## HfTiP (P4/nmm)
r2SCAN+SOC results
density of states within about 0.4 eV of the Fermi energy: 0.494 states/eV per atom

## CsRbAu2 (P4/mmm)
HSE06 results
calculated direct gap Eg,dir: 1.767 eV

## Sc2AlGaN4 (C2/m), biaxially strained by +2.4% in the (001) plane
r²SCAN results
cell parameter a: 10.26 angstrom
b: 3.149 angstrom
c lattice constant: 5.258 angstrom
density: 4.851 g/cm^3
mean nearest-neighbour (NN) spacing: 2.080 angstrom
minimum first-shell coordination distance d_min of N: 2.030 angstrom

## Hf3NbCN3 (Immm), at the lattice parameters of Hf3ZrCN3
PBEsol results
electron-phonon mass enhancement parameter λ: 0.799
conduction-electron mean free path at 300 K: 4.297 nm

## Mg4Zn2S3Se3 (P3m1)
MGGAC results
conduction-band effective mass: 0.26 mₑ

## Sc2O2S (P-3m1), biaxially strained by +3% in the (0001) plane
r²SCAN results
cell parameter a: 3.647 angstrom
c lattice constant: 6.128 angstrom
density: 3.622 g/cm^3
mean nearest-neighbour (NN) spacing: 2.225 angstrom
minimum first-shell coordination distance d_min of O: 2.095 angstrom
largest O–ligand distance in the first coordination shell: 2.165 angstrom

## TaV5Sn6 (Immm)
GAM results
density of states within about 0.4 eV of the Fermi energy: 0.798 states/eV per atom

## Mg4Zn2Te3S3 (P1)
PBEsol results
calculated direct gap Eg,dir: 1.762 eV

## WSi (P4/nmm), +2% strain applied along the [100] axis
PET-OMAD-S (machine-learned potential) results
remark: without LO-TO splitting
highest optical phonon frequency at Γ: 371 cm^-1

## MgHg2S3 (Immm)
PBEsol results
bulk modulus B: 79 GPa

## Mg4Te3S (Cm)
PBEsol results
static k value: 8.1

## Ba2Br5 (Ibam)
r²SCAN results
remark: without LO-TO splitting
highest optical phonon frequency at Γ: 152 cm^-1

## HgZnSeS (Cc), +1.2% strain applied along the [010] axis
Stillinger-Weber (force field) results
frequency of the lowest Γ-point optical mode (negative values denote imaginary frequencies): 77.74 cm^-1

## In2Ga4P3Bi3 (P3m1)
PET-OMat-S (machine-learned potential) results
bulk modulus B: 43 GPa

## BaNi2Cd (R-3m), at the lattice parameters of BaRh2Cd
HSE06 results
density of states within about 0.2 eV of the Fermi energy: 0.450 states/eV per atom
average band velocity magnitude at EF: 6.624 10⁵ m/s

## WVGe2Si2 (Cm)
BEEF-vdW results
remark: doubtful: it includes the strain energy of another functional's geometry
E_form: -0.15 eV per atom

## NbF4 (I4/mmm), +2% uniaxial strain along [100]
rVV10 results
calculated energy gap: 0.00 eV

## BaCd3O4 (Cmmm)
PBEsol results
atomic volume: 17.6 Å3/atom

## CsCl (P63/mmc)
DSH results
calculated energy gap: 8.56 eV
expt.: CsCl (Pm-3m): band gap = 8.3 eV

## Cd3Zn3Te5Se (Cm)
LDA results
atomic volume: 28.7 Å3/atom

## Pd5Mg (Cmmm)
HSE06 results
E_form: -0.44 eV per atom

## Tl2AsF5 (I4mm)
PBEsol results
remark: without LO-TO splitting
highest optical phonon frequency at Γ: 599 cm^-1

## alpha-quartz GeO2 (P3121), biaxially strained by -1.5% in the (0001) plane
DD-RSH-CAM results
calculated energy gap: 7.92 eV
expt.: unstrained GeO2 (hexagonal, quartz type, P3121): band gap = 6.6 eV

## NaSnAs (P63mc)
PBEsol+D3(BJ) results
remark: without LO-TO splitting
highest optical phonon frequency at Γ: 232 cm^-1